Calculated properties

formula, space group, case, experiment, theory, remark, result
InGaPAs, No. 24, "Cd-on-In substitution, 25% Cd", -, DFT-r2SCAN, -, "a 5.761 Å; cell length b 5.764 Å; lattice parameter c 11.57 Å; ⟨d_NN⟩ (dopant site, 4-fold coordination) 2.588 Å; volume change per atom -0.333 %"
In3GaTe2Se2, No. 156, "neutral antisite In on the Te sublattice (next to 3 Ga), 32-atom cell", -, PBEsol+D3(BJ), "doubtful: the moment doesn't fit the electron count, so bands are partly filled on this k-mesh", total spin moment per cell 0.646 Bohr magnetons; maximum local spin moment 0.055 Bohr magnetons
Hf5NbC6(010), No. 12, 9.8 Å film, -, PET-MAD-S 1.6 (machine-learned potential), -, specific surface energy 3.69 J/m2
Si3C, No. 156, -, -, GFN1-xTB (tight binding), -, "near-Fermi-level density of states (DOS, window half-width ≈ 0.4 eV) 0.105 states/eV per atom"
SnSi5C6, P31m, "neutral C-on-Si antisite (site 2 of 2), 36-atom cell", -, DFT-r2SCAN, -, average displacement of first-nearest-neighbor atoms away from the defect site -0.203 Å; displacement d_max of the most displaced host atom 0.210 Å
ordered Ge0.1Si0.9, No. 160, "As-on-Si substitution (site 4 of 9), 1 in 27", -, DFT-r2SCAN, -, computed maximum gap around the Fermi energy 0.671 eV; computed HOMO-LUMO gap 0.000 eV
InGaS3, R3c, "(11-20) surface, 12.7 Å film", -, HSE06@PBE, -, ionization potential 7.29 eV
AlB5N6, No. 157, -, -, DFT-PBEsol, -, computed bandgap 4.92 eV
CaAl2Si2-type BaCd2As2(10-11), No. 164, 10.6 Å film, "bulk BaCd2As2 (P-3m1): band gap = 0.73 eV (powder, photoluminescence)", DFT-PBEsol, -, computed bandgap 0.53 eV
MgO(001), No. 223, 6.6 Å film, MgO (Fm-3m): ionisation energy = 9.1 eV (UPS), DFT-PBE, -, ionization potential 4.23 eV
Cu3TaSe4, P-43m, -, -, DFT-PBEsol, -, atomic volume 22.0 Å^3/atom
Pb4CdSe5, No. 139, -, -, DFT-PBEsol, -, a 4.279 Å; lattice parameter c 29.88 Å